Calculated properties

Compound, Space group, System, observed, Method, Remark, Result
monoclinic As2B3Ga3Sb4, "Cm, No. 8", -, -, PET-OMAD-S (machine-learned potential), -, E_form 0.15 eV per atom
rhombohedral As2NaSn2, "R-3m, No. 166", -, volume = 25.55 Å³/atom (diffraction), DFT-PBEsol, -, V/N 25.5 Å^3/atom
rhombohedral GeMg2O6Si, "R3, No. 146", "R3 ordered phase, 12% dissimilar pairs", -, rigid-ion Morse (force field), -, total energy with respect to the R3 configuration with 25% unlike-atom pairs 71.52 meV atom⁻¹
tetragonal InN2Sc, "P4/mmm, No. 123", "uniaxial strain ∥ [110]: +1%, transverse dimensions constant", -, DFT-PBEsol, -, theoretical energy band gap 0.49 eV
Sb3ScSe4Te2, -, 2D sheet, -, DFT-PBE, doubtful, electron affinity (EA) 4.32 eV
orthorhombic MoO9W2, "Cmmm, No. 65", -, -, DFT-PBEsol, doubtful: the gap is so narrow that the bands may be inverted, electron effective mass m* 0.22 m₀
orthorhombic Al7CoTa4, "Imm2, No. 44", -, -, MACE-MPA-0 (machine-learned potential), -, E_form -0.23 eV per atom
SSeZr, -, 2D sheet, -, DFT-PBEsol, -, direction-averaged hole mass mh (harmonic mean) 0.190 m₀
BiScSeTe2, -, 2D sheet, -, DFT-r2SCAN, doubtful, electron affinity (EA) 4.96 eV
tetragonal Se3Sn4Te, "P4mm, No. 99", keeping the Pb4Se3Te lattice, -, DFT-r2SCAN, -, theoretical energy band gap 0.28 eV
cubic Cs4S4Se, "P-43m, No. 215", -, -, DFT-PBEsol, -, V/N 36.8 Å^3/atom
Se2Sn, -, 2D sheet, -, DFT-PBEsol, -, direction-averaged hole mass mh (harmonic mean) 0.341 m₀
trigonal BN2Sc, "P3m1, No. 156", keeping the AlBN2 lattice, -, DFT (LDA), -, electron effective mass m* 0.87 m₀
GeSi7, P-4m2, "-3% biaxial strain in the (001) plane, other dimensions held", -, GW (G₀W₀@PBE), -, theoretical energy band gap 0.75 eV
Bi2O2Se, I4/mmm, +1.5% uniaxial strain along [001], -, PBE+D3(BJ), -, theoretical min. direct gap 1.447 eV
SnPtS2Se2, -, "sheet, +2.4% biaxial strain in its plane", -, DFT-HSE06, -, ionization potential (IP) 6.30 eV
osbornite (NTi), -, uniaxial strain ∥ [111]: +1.5%, -, GFN1-xTB (tight binding), without LO-TO splitting, maximum zone-center phonon frequency (no LO-TO splitting) 278 cm-1
tetragonal Co6MoTa, "P4/mmm, No. 123", "biaxial ε∥ = +4.5%, (001) plane", -, DFT-PBE, -, V/N 12.3 Å^3/atom
trigonal AsGaNSc, "P3m1, No. 156", -, -, DFT-PBEsol, -, electron effective mass m* 0.65 m₀
D022 Al3Zr, "I4/mmm, No. 139", -, -, DFT-PBE, -, average DOS within approximately ±0.2 eV of the Fermi level 0.346 states/eV per atom
MgCuO2, P3m1, -, -, SevenNet-0 (machine-learned potential), -, lowest Γ-point phonon frequency excluding acoustic modes (imaginary reported as negative) 50.15 cm-1
monoclinic GeNiPt3Si3, "Pm, No. 6", "biaxially strained by +1.6% in the (001) plane, cell otherwise fixed", -, DFT-PBE, -, average DOS within approximately ±0.2 eV of the Fermi level 0.296 states/eV per atom; E(ε) − E(0) 8.043 meV atom⁻¹; ⟨σ∥⟩ (tension positive) 5.271 GPa
VTaO4, P-4m2, -, -, DFT-r2SCAN, -, highest spin moment of any atom 1.864 μ_B
monoclinic S3Se5Ti2W2, "Pm, No. 6", -, -, optB88-vdW, -, average DOS within approximately ±0.4 eV of the Fermi level 0.570 states/eV per atom
fcc Co, -, -, "Young's modulus = 199.7 GPa (β (fcc), 298 K), C11 = 225 GPa (298 K); Co (P63/mmc): shear modulus = 76.532 GPa", DFT-PBEsol, -, average DOS within approximately ±0.2 eV of the Fermi level 1.123 states/eV per atom; average band velocity magnitude at EF 3.859 10⁵ m/s; DOS spin polarization near EF -73.32 %; modulus of rigidity (Hill average) 117.9 GPa; E_VRH 304.7 GPa; C11 336.9 GPa
Na2Au, I4/mcm, -, volume = 25.31 Å³/atom (diffraction), revPBE, -, V/N 26.9 Å^3/atom
monoclinic AlIn2N8Sc5, "P2, No. 3", "biaxially strained by -2.25% in the (001) plane, cell otherwise fixed", -, DFT-PBEsol, -, electron effective mass m* 0.44 m₀
cubic Cs2F6Si, "Fm-3m, No. 225", -, "highest zone-centre phonon = 723 cm⁻¹ (powder, infrared absorption in Nujol mull)", DFT-r2SCAN, without LO-TO splitting, maximum zone-center phonon frequency (no LO-TO splitting) 719 cm-1
cubic Pb3S6W, "Fm-3m, No. 225", keeping the Ba3WS6 lattice, -, DFT-PBE, -, mean nearest-neighbour distance 2.711 Å; average distance from the Pb site to its first coordination shell 3.563 Å
hexagonal F4NaSc, "P-6, No. 174", "biaxially strained by +2% in the (11-20) plane, cell otherwise fixed", -, DFT-r2SCAN, -, mean nearest-neighbour distance 2.196 Å; minimum distance from F to its nearest neighbors 2.142 Å; first-shell F bond distance (max.) 2.752 Å
trigonal Se, "P3_121, No. 152", -, volume = 27.10 Å³/atom (diffraction), PET-OMat-S+D3(BJ) (machine-learned potential), -, V/N 25.3 Å^3/atom
monoclinic Mg3MnO4, "C2/m, No. 12", -, -, rigid-ion Morse (force field), -, bulk modulus 156 GPa